When Pb3Zr2TiO9 (Pm) (+1.6% biaxial strain in the (010) plane) is calculated with PBE, the calculated min. direct gap is 2.833 eV.
We ran PBEsol on wurtzite CdSe (P63mc, No. 186) (uniaxial strain ε = +2% along [0001]) (remark: without LO-TO splitting) and found that its highest-frequency Γ mode without LO–TO splitting is 181 cm⁻¹.
We ran r²SCAN on ZrTi2VSi4 (zirconium titanium vanadium silicide) (Pmmm, No. 47) (external pressure of 3 GPa) and found that its lattice parameter a is 3.586 angstrom, its length of lattice vector b is 4.293 angstrom, its lattice parameter c is 7.569 angstrom, its volumetric mass density is 4.991 g cm⁻³, its nearest-neighbor distance averaged over all atoms is 2.570 angstrom and its shortest center-to-vertex distance in the Si coordination polyhedron is 2.525 angstrom.
When GaAlN2 (gallium aluminum nitride) (P3m1, No. 156) (fixed InAlN2 cell) is calculated with r²SCAN, the calculated bandgap energy is 1.9 eV.
We ran PBEsol on GaAl3S4 (gallium aluminum sulfide) (I-42m, No. 121) (external pressure of 5 GPa) and found that its electronic DOS in a window of about ±0.2 eV centered on the Fermi energy is 0.088 states/eV per atom.
We ran r²SCAN on the Sc-Ag-Sn compound Sc2Ag2Sn (P4/mbm, No. 127) and found that its electronic DOS in a window of about ±0.2 eV centered on the Fermi energy is 0.425 states/eV per atom.
When TiTaW2 (P-3m1) (-1% uniaxial strain along [11-20]) is calculated with PBEsol, the electronic DOS in a window of about ±0.4 eV centered on the Fermi energy is 0.993 states/eV per atom, the energy difference ΔE with respect to the unstrained lattice is 1.158 meV per atom and the uniaxial normal stress (compression negative) is -2.228 GPa.
We ran MACE-MPA-0 (machine-learned potential) on Ba2NbSnO6 (barium niobium tin oxide) (P4/mmm, No. 123) ((001) plane strained biaxially by -1.5%) and found that its mean atomic volume is 14 Å³ per atom.
When Sb2RuFeO6 (C2/m, No. 12) is calculated with PET-OMat-S (machine-learned potential), the mean atomic volume is 13 Å³ per atom.
When NbW2CN2 (Cm, No. 8) ((001) plane strained biaxially by -0.75%) is calculated with PET-MAD-S 1.6 (machine-learned potential), the energy difference ΔE with respect to the unstrained lattice is 2.056 meV per atom and the mean biaxial stress (tension positive) is -4.115 GPa.
We ran r²SCAN on PrPd2Sb2 (I4/mmm) (on the lattice of PrNi2Sb2) and found that its magnetization M is 0.5 μB per atom.
We ran PBE+U on CoTlFeO4 (cobalt thallium iron oxide) (Pnma, No. 62) and found that its lattice parameter a is 9.702 angstrom, its length of lattice vector b is 6.534 angstrom and its lattice parameter c is 5.477 angstrom.
When LuInAl2O6 (lutetium indium aluminum oxide) (Cm, No. 8) is calculated with MACE-MPA-0+D3(BJ) (machine-learned potential), the lowest Γ-point phonon frequency excluding acoustic modes (imaginary reported as negative) is 66.90 cm⁻¹.
When CdZn3O4 (Pm) is calculated with PBEsol, the E_form is -1.3 eV per atom.
When rock-salt RbBr (Fm-3m) is calculated with MACE-MPA-0+D3(BJ) (machine-learned potential), the mean atomic volume is 40 Å³ per atom. Measurements on RbBr (Fm-3m) find a volume of 40.65 Å³/atom (diffraction).
We ran optB88-vdW on Zr2S3Se (P-6m2, No. 187) (remark: doubtful) and found that its electronic DOS in a window of about ±0.4 eV centered on the Fermi energy is 0.251 states/eV per atom.